Calculated properties

When InSe (R3m) is measured, the electron mobility is 1390 cm²/(V s) (3.2e+14 carriers per cm³, in the basal plane, 295 K, Hall mobility, Hall effect). When unstrained InSe (phase not stated) is measured, the hole mobility is 5 cm²/(V s). According to PBEsol on HSE06 bands + spin-orbit coupling, γ-indium monoselenide (-1.2% biaxial strain in the (0001) plane) has an orientation-averaged electron mobility at 300 K of 976.7 cm2/V·s, an average electron mobility in the strained plane at 300 K of 827.5 cm2/V·s, an out-of-plane electron mobility at 300 K under in-plane strain of 1275 cm2/V·s, a μ$_{p}$ at 300 K (isotropic average) of 101.1 cm2/V·s, an in-plane averaged hole mobility μ$_{h}$ (strained plane, T = 300 K) of 29.86 cm2/V·s and a component of the hole mobility tensor normal to the strained plane at 300 K of 243.5 cm2/V·s. At the PBEsol on HSE06 bands + spin-orbit coupling level, rhombohedral C$_{2}$GeSi (R3m) (+1.2% shear strain between [1-100] and [0001]) (remark: doubtful) shows an orientation-averaged electron mobility at 300 K of 946.4 cm2/V·s and a μ$_{p}$ at 300 K (isotropic average) of 325.9 cm2/V·s.